Calculations on alpha-NaS (under uniaxial strain of +3% in the [11-20] direction, other dimensions fixed) with PBEsol yield a calculated smallest direct gap of 1.705 eV.
With PBEsol, we obtain for ordered Ta0.5Nb1.5CN (I4/mmm) (-0.5% biaxial strain parallel to (001)) a density of states within about 0.2 eV of the Fermi level of 0.402 states/eV per atom, an energy relative to the unstrained cell of 1.399 meV/atom and a mean in-plane stress, positive in tension of -4.215 GPa.
Calculations on cubic SrTiO3 (Pm-3m) (-3% biaxial strain parallel to (111)) with RPBE yield a hole mass (harmonic mean over directions) of 1.163 m_e.
With LDA, we obtain for PtWSe4 (P2/m) a density of states within about 0.2 eV of the Fermi level of 0.550 states/eV per atom.
With LDA, we obtain for MnCoSb2As2 (Pm) (at 8 GPa) a volume of 16.4 Å³ per atom.
With PBE+U, we obtain for BaLa2MnO5 (I4/mcm) a volume of 16.0 Å³ per atom.
Calculations on D022 TaAl3 (I4/mmm) (+1% uniaxial strain parallel to [110]) with LDA yield a volume of 15.2 Å³ per atom. When unstrained TaAl3 (I4/mmm) is measured, the volume is 15.75 Å³/atom (293 K, diffraction).
Calculations on Hg4PbSiP4 (Amm2) with PBE (remark: doubtful: it includes the strain energy of another functional's geometry) yield an energy of formation of 0.20 eV per atom.
With PBEsol, we obtain for simple cubic As a volume of 19.5 Å³ per atom. Experiment gives As (R-3m) a volume of 21.52 Å³/atom (299 K, diffraction).
Calculations on ZnF2 (P3121) with r2SCAN0 yield a calculated band gap of 7.35 eV. Measurements on ZnF2 (P42/mnm) find a band gap of 7.0 eV.
Calculations on YScGaN3 (Imm2) with optB88-vdW yield an energy of formation of -1.34 eV per atom.
With PBE+D3(BJ), we obtain for HfPtCl6 (P312) (at 3 GPa) a calculated band gap of 0.00 eV.